LiZnN (lithium zinc nitride) in F-43m; G0W0 with spin-orbit coupling; calculated band gap: 1.99 eV; vs experimental value: band gap 1.98 eV (photoacoustic spectroscopy)